Calculated properties

Crystal & Space group & Theory & low-frequency dielectric constant & lab value \\
\hline
Ti$_{3}$GeO$_{8}$ & Amm2, #38 & r2SCANh & 73.2 & - \\
ZrSnO$_{4}$ & Cmmm, #65 & DFT-r2SCAN & 18.4 & - \\
ScGaO$_{3}$ & P6$_{3}$cm, #185 & r2SCAN+rVV10 & 14.4 & - \\
CuGaSnS$_{4}$ & I$\bar{4}$, #82 & r2SCANh & 9.1 & - \\
Ga(IO$_{3}$)$_{3}$ & P6$_{3}$, #173 & DFT-r2SCAN & 8.1 & - \\
W2CuYO8 & P2/c, No. 13 & DFT-HSE06 & 16.6 & - \\
Mg$_{2}$CdSe$_{3}$ & Cmc2$_{1}$, #36 & DFT-r2SCAN & 7.6 & - \\
melilite Sr$_{2}$CoGe$_{2}$O$_{7}$ & - & r2SCAN+U, with HSE06's ε∞ & 9.1 & - \\
Sc$_{2}$In$_{4}$O$_{9}$ & P$\bar{3}$c1, #165 & r2SCANh & 13.5 & - \\
antifluorite Mg2Ge & Fm-3m & DFT-HSE06 & 20.8 & static permittivity 21.7 \\
ordered Mg$_{0.25}$Cd$_{0.25}$Zn$_{0.5}$S & Pc, #7 & r2SCANh & 7.8 & - \\
SrSnGeO$_{5}$ & P$\bar{1}$, #2 & DFT-r2SCAN & 11.0 & - \\